{"compound": "Mo2RuNi", "space_group": "Cmmm", "method": "DFT (r2SCAN)", "density of states within about 0.2 eV of the Fermi level [states/eV per atom]": 0.679, "mean Fermi velocity [10⁵ m/s]": 4.513, "Drude plasma energy (mean over directions) [eV]": 6.317, "resistivity times mean free path, ρλ (mean over directions) [10⁻¹⁶ Ω m²]": 7.613, "energy relative to the P4/mmm structure [meV/atom]": 55.62}
{"compound": "Rb2NaP", "space_group": "P63/mmc", "system": "+1.5% equibiaxial strain in (0001), other strain components zero", "method": "DFT (PBEsol)", "energy relative to the unstrained cell [meV/atom]": 1.717, "mean in-plane stress, positive in tension [GPa]": 0.622}
{"compound": "Al2B3N5", "space_group": "R3m", "system": "at 5 gigapascals", "method": "DFT (r2SCAN)", "lowest optical phonon at the zone centre (negative if imaginary) [cm⁻¹]": 148.9, "mean lattice thermal conductivity at 300 K [W/(m K)]": 91.42, "lattice thermal conductivity across the c axis at 300 K [W/(m K)]": 112.0, "mean lattice thermal conductivity at 300 K with a single isotope of each element [W/(m K)]": 95.62}
{"compound": "SnS", "space_group": "I4/m", "method": "DFT (r2SCAN)", "volume [Å³ per atom]": 30.5, "measured": "SnS (Pnma): volume = 24.19 Å³/atom (diffraction)"}